Calculated properties

At the DFT-PBE level, rock-salt HfN (space group Fm-3m) (+1.2% biaxial strain in the (111) plane) shows a volume of 11.7 Å³ per atom. Measurements on unstrained HfN (Fm-3m) find a volume of 11.53 Å³/atom (diffraction).
According to DFT-PBE, Pb₄SSeTe₂ (space group Pmm2) ((010) plane strained biaxially by +1.6%) has a volume of 32.8 Å³ per atom.
At the DFT (r2SCAN) level, FePd (space group Pm3̄m) (remark: not the ground state) shows a volume of 14.1 Å³ per atom.
According to DFT-PBE, Ag₂LiCl₂Br (space group P3m1) ((0001) plane strained biaxially by +1.5%) has a volume of 22.1 Å³ per atom.
At the SevenNet-0 (machine-learned potential) level, Cu₂FeSiTe₄ (space group Fmm2) ((001) plane strained biaxially by -1.6%) shows a volume of 26.6 Å³ per atom.
At the DFT-PBE level, NbZrTaSe₆ (space group P3m1) shows a volume of 21.2 Å³ per atom.
According to DFT (LDA), TaWS₃Se (space group P3m1) has a volume of 18.2 Å³ per atom.
At the DFT-PBE level, CdGaS2Cl (space group P2/m) shows a volume of 24.1 Å³ per atom.
According to PET-OMat-S (machine-learned potential), PtPd₄ (space group R3̄m) ([0001] axis strained uniaxially by +2%) has a volume of 15.5 Å³ per atom.
At the PET-MAD-S 1.6 (machine-learned potential) level, cubic Laves phase LuAl₂ ((001) plane strained biaxially by +1.5%) shows a volume of 19.6 Å³ per atom.
According to PET-OMat-S (machine-learned potential), Sc3Al2N5 (space group Immm) (+0.5% biaxial strain in the (001) plane) has a volume of 10.5 Å³ per atom.
According to DFT-PBEsol, Ge5C (space group P2/m) has a volume of 18.9 Å³ per atom.
According to DFT (LDA), Sb₂Se₂Te (space group R3m) has a volume of 27.4 Å³ per atom. As measured, it has a volume of 28.79 Å³/atom (diffraction).
At the DFT-PBE level, ScRe₆Ge₆ (space group P6/mmm) shows a volume of 16.2 Å³ per atom.
According to DFT-PBEsol, ordered AlP₀.₅As₀.₅ (space group P4̄m2) ([110] axis strained uniaxially by +1%) has a volume of 21.7 Å³ per atom.
According to DFT-PBEsol, CaVAsO₆ (space group Cm) ((001) plane strained biaxially by -0.5%) has a volume of 14.4 Å³ per atom.
At the PET-OMat-S (machine-learned potential) level, Ni2ZnPb (space group Fm-3m) shows a volume of 14.8 Å³ per atom.
According to PET-MAD-S 1.6 (machine-learned potential), HfTaO4 (space group R-3m) (-1.5% uniaxial strain along [0001]) has a volume of 10.4 Å³ per atom.
According to r²SCAN+D3(BJ), β-Ge3N4 (space group P63/m) has a volume of 12.2 Å³ per atom.
At the PBE+D3(BJ) level, Ga2PSb (space group P-4m2) shows a volume of 24.5 Å³ per atom.
According to PET-OMAD-S (machine-learned potential), Ba₂TiNbS₆ (space group P3̄m1) has a volume of 22.3 Å³ per atom.
At the SevenNet-l3i5 (machine-learned potential) level, Al₇P₃As₄ (space group C2) ((001) plane strained biaxially by +2%) shows a volume of 22.7 Å³ per atom.
According to DFT-PBEsol, ordered Sc₀.₅In₀.₅N (space group R3̄m) ((0001) plane strained biaxially by -0.8%) has a volume of 11.7 Å³ per atom.
At the rev-vdW-DF2 level, PbSi₄CGe₄ (space group R3m) (P = 4 GPa) shows a volume of 19.6 Å³ per atom.